DFT results

[PBE] ordered Ta0.25Nb0.75(110) surface (space group Fm-3m), 4.7 Å film: calculated band gap = 0.00 eV
[LDA] matlockite (PbFCl): volume = 19.0 Å³/atom; vs experiment: volume 20.40 Å³/atom (diffraction)
[PBEsol] TiOsP (space group P31m), neutral vacancy on the Ti sublattice, 27-atom cell: density of states within about 0.4 eV of the Fermi level = 0.460 states/eV per atom
[SCAN] GeSi2N4 (space group P2_1/m): calculated smallest direct gap = 4.198 eV
[PBEsol] Al4GeO8(001) surface (space group C2/m), 15.1 Å film: electron affinity = 4.67 eV
[PBEsol] LaNi2P2(100) surface (space group I4/mmm), 8.0 Å film (remark: doubtful: it includes the strain energy of another functional's geometry): surface energy = 1.42 J/m2
[PBE0@PBE] clinoenstatite-type magnesium metagermanate(001) surface, 5.1 Å film: calculated smallest direct gap = 5.480 eV; vs experiment: bulk MgGeO3 (Pbca): optical gap 5.68 eV (polycrystal, 295 K, diffuse reflectance)
[PBEsol] BeTiB (space group P-6m2), neutral Ti antisite on the Be site, 24-atom cell: density of states within about 0.4 eV of the Fermi level = 0.353 states/eV per atom